Computed values

## MgCdSSe (P3m1), As substituting for S (next to 3 Cd and 1 Mg), 1 in 8
DFT-LDA results
remark: doubtful: the moment doesn't fit the electron count, so bands are partly filled on this k-mesh
calculated maximum gap around the Fermi energy: 0.840 eV
calculated energy separation between the highest filled and lowest empty states: 0.000 eV

## In2Ga3PAs4 (Cm)
HISS results
calculated maximum gap around the Fermi energy: 1.315 eV
calculated energy separation between the highest filled and lowest empty states: 1.315 eV

## rhombohedral As$_{2}$Te$_{3}$
sX-LDA results
calculated maximum gap around the Fermi energy: 0.340 eV
calculated energy separation between the highest filled and lowest empty states: 0.340 eV
expt.: As2Te3 (C2/m): band gap 1.0 eV (298 K)

## α-FeSO$_{4}$, neutral Fe monovacancy, 36-atom supercell
hybrid DFT (HSE06) results
remark: doubtful: the result may owe much to the strain of another method's geometry
calculated maximum gap around the Fermi energy: 0.863 eV
calculated energy separation between the highest filled and lowest empty states: 0.192 eV

## Cd$_{3}$Hg$_{3}$SeTe$_{5}$ (Pmm2, orthorhombic)
SOGGA11 results
calculated maximum gap around the Fermi energy: 0.962 eV
calculated energy separation between the highest filled and lowest empty states: 0.962 eV

## lithium hafnium chloride (Li$_{2}$HfCl$_{6}$), 2D slab
HSE12s results
calculated maximum gap around the Fermi energy: 5.865 eV
calculated energy separation between the highest filled and lowest empty states: 5.865 eV

## Na$_{2}$GeHfSe$_{4}$ (P2/m, monoclinic)
M08-HX results
calculated maximum gap around the Fermi energy: 2.873 eV
calculated energy separation between the highest filled and lowest empty states: 2.873 eV

## AgZn2AlSe4 (I-42m), Ni substituting for Al, 1 in 5
AM05 results
remark: doubtful: the moment doesn't fit the electron count, so bands are partly filled on this k-mesh
calculated maximum gap around the Fermi energy: 0.473 eV
calculated energy separation between the highest filled and lowest empty states: 0.000 eV

## CsAgZrF6 (P312), neutral F vacancy, 54-atom cell
hybrid DFT (HSE06) results
calculated maximum gap around the Fermi energy: 2.498 eV
calculated energy separation between the highest filled and lowest empty states: 1.796 eV
net spin magnetization integrated over the cell: 1 μ_B
maximum site-projected spin moment: 0.142 μ_B

## LaCu$_{2}$BiO$_{2}$Se$_{2}$ (P4mm, tetragonal), Sb on the Bi site, 1/4 substitution
OFR2 results
calculated maximum gap around the Fermi energy: 0.209 eV
calculated energy separation between the highest filled and lowest empty states: 0.209 eV

## Ga$_{5}$AlN$_{5}$As (P3, trigonal)
TASK results
calculated maximum gap around the Fermi energy: 2.424 eV
calculated energy separation between the highest filled and lowest empty states: 2.424 eV

## magnesium niobium oxide (Mg$_{3}$Nb$_{6}$O$_{11}$) (P$\bar{3}$m1, trigonal), Ta on the Nb site, 1/12 substitution
TASK results
calculated maximum gap around the Fermi energy: 0.776 eV
calculated energy separation between the highest filled and lowest empty states: 0.776 eV

## silver aluminum tin selenide (AgAlSnSe$_{4}$) (I$\bar{4}$, tetragonal), As on the Se site, 1/20 substitution
DFT-LDA results
remark: doubtful
calculated maximum gap around the Fermi energy: 0.371 eV
expt.: undoped AgAlSnSe4 (tetragonal): band gap 1.85 eV

## 4H-SnS$_{2}$, Cd on the Sn site, 1/18 substitution
r2SCAN+rVV10 results
calculated maximum gap around the Fermi energy: 1.051 eV
calculated energy separation between the highest filled and lowest empty states: 0.115 eV
expt.: undoped SnS2 (4-layer polytype, P63mc): band gap 2.22 eV (optical absorption)

## Sr$_{2}$CuO$_{2}$Cl (R$\bar{3}$m, rhombohedral)
DD-r2SCANH results
calculated maximum gap around the Fermi energy: 5.467 eV
calculated energy separation between the highest filled and lowest empty states: 5.467 eV

## ZrI$_{2}$Cl (Amm2, orthorhombic), neutral I-on-Cl antisite, 32-atom supercell
HSE06+D3(BJ) results
remark: doubtful
calculated maximum gap around the Fermi energy: 0.791 eV

## Cd4SSe2Te (I-42m), I substituting for Se, 1 in 8
hybrid DFT (HSE06) results
calculated maximum gap around the Fermi energy: 1.427 eV
calculated energy separation between the highest filled and lowest empty states: 0.000 eV

## α-cristobalite GeO$_{2}$ (P4$_{1}$2$_{1}$2, tetragonal), Cu on the Ge site, 1/8 substitution
hybrid DFT (HSE06) results
calculated maximum gap around the Fermi energy: 2.722 eV
calculated energy separation between the highest filled and lowest empty states: 2.141 eV
net spin magnetization integrated over the cell: 3 μ_B
maximum site-projected spin moment: 1.130 μ_B
expt.: undoped GeO2 (rutile, P42/mnm): band gap 4.68 eV (10 K, optical absorption)

## cadmium mercury zinc sulfide (CdHg$_{3}$ZnS$_{5}$) (Cm, monoclinic)
MS-PBEl results
calculated maximum gap around the Fermi energy: 0.243 eV
calculated energy separation between the highest filled and lowest empty states: 0.243 eV

## Rb5AuO2Po (P4/mmm), neutral Rb-on-Au antisite, 36-atom cell
hybrid DFT (HSE06) results
calculated maximum gap around the Fermi energy: 1.594 eV
calculated energy separation between the highest filled and lowest empty states: 1.594 eV

## Ga$_{3}$Al$_{3}$N$_{2}$P$_{4}$ (Pm, monoclinic)
revTPSS results
calculated maximum gap around the Fermi energy: 0.278 eV
calculated energy separation between the highest filled and lowest empty states: 0.278 eV

## tetradymite-type Bi$_{2}$Se$_{2}$Te, Ru on the Bi site, 1/14 substitution
hybrid DFT (HSE06) results
remark: doubtful
calculated maximum gap around the Fermi energy: 0.895 eV
calculated energy separation between the highest filled and lowest empty states: 0.895 eV
maximum site-projected spin moment: 0.687 μ_B
expt.: undoped Bi2Se2Te (alloy, R-3m): band gap 0.25 eV (ARPES at 10-80 K)

## Rb2NaHoF6 (I4/m), Y substituting for Ho, 1 in 4
DFT (PBEsol) results
calculated maximum gap around the Fermi energy: 0.921 eV
calculated energy separation between the highest filled and lowest empty states: 0.921 eV

## TiSnS$_{3}$Se, neutral Ti monovacancy in a sheet, 36-atom supercell
DFT (r2SCAN) results
calculated maximum gap around the Fermi energy: 0.443 eV
calculated energy separation between the highest filled and lowest empty states: 0.443 eV